Computed values

According to HISS, HgSe2TeZn2 in Imm2 has an atomic volume of 26 Å^3/atom. According to DFT-PBEsol, MgO6V2 in C2/m has an atomic volume of 13 Å^3/atom. Experimentally, it has a volume of 11.28 Å³/atom (diffraction). According to DFT (r2SCAN), HgMg3Se3Te in P3m1 ((11-20) plane strained biaxially by -2.4%) has an atomic volume of 28 Å^3/atom. At the PET-OMat-S (machine-learned potential) level, Al3MoTi4 in I4/mmm shows an atomic volume of 16 Å^3/atom. According to DFT (r2SCAN), SeTe2Zn3 in P3m1 has an atomic volume of 27 Å^3/atom. At the revM06 level, KRhS2 in P-3m1 shows an atomic volume of 20 Å^3/atom. At the TM level, Ge2In2S7 in Fd-3m shows an atomic volume of 20 Å^3/atom. According to PET-OMat-S (machine-learned potential), Al2AuZr2 in P4/mbm has an atomic volume of 19 Å^3/atom. At the optB88-vdW level, MgSi2YZn in Pmmm shows an atomic volume of 19 Å^3/atom. At the DFT (r2SCAN) level, MgMoPt6 in P4/mmm shows an atomic volume of 15 Å^3/atom. According to MACE-MPA-0 (machine-learned potential), NiAs-type NbS in P6_3/mmc has an atomic volume of 16 Å^3/atom. When it is measured, the volume is 15.42 Å³/atom (diffraction). At the AM05 level, ZrCoNiSi2 in I-4m2 (+2% uniaxial strain along [001]) shows an atomic volume of 13 Å^3/atom. At the hybrid DFT (HSE06) level, NiAs-type PtSn in P6_3/mmc shows an atomic volume of 20 Å^3/atom. Experimentally, PtSn (P63/mmc) has a volume of 19.78 Å³/atom (diffraction). At the DFT-PBEsol level, Ti4TaAg3Al2 in P4mm shows an atomic volume of 16 Å^3/atom. According to vdW-DF3-opt1, BiRh2SbZr2 in P-4m2 has an atomic volume of 21 Å^3/atom. According to hybrid DFT (HSE06), Li3Nb3FeOs2Sn3 in Imm2 has an atomic volume of 15 Å^3/atom. According to PET-MAD-S 1.6 (machine-learned potential), TiV2Si6 in C222 has an atomic volume of 13 Å^3/atom. At the r2SCAN+D3(BJ)-ATM level, AuC4K3N4 in R3c shows an atomic volume of 20 Å^3/atom. According to r2SCAN+SOC, BHfSTi in P6_3mc has an atomic volume of 15 Å^3/atom. At the HISS level, paramontroseite O2V in Pnma shows an atomic volume of 11 Å^3/atom. As measured, it has a volume of 11.21 Å³/atom (diffraction). At the HISS level, CoO in R3m shows an atomic volume of 12 Å^3/atom. Experiment gives CoO (Fm-3m) a volume of 9.68 Å³/atom (diffraction). At the PET-OMAD-S (machine-learned potential) level, α-SSn (external pressure of 4 GPa) shows an atomic volume of 21 Å^3/atom. As measured, SSn (Pnma) at ambient pressure has a volume of 24.54 Å³/atom (diffraction). According to DFT (r2SCAN), RbTe in Pbam has an atomic volume of 40 Å^3/atom. At the DFT (r2SCAN) level, AsW in P4/nmm shows an atomic volume of 16 Å^3/atom.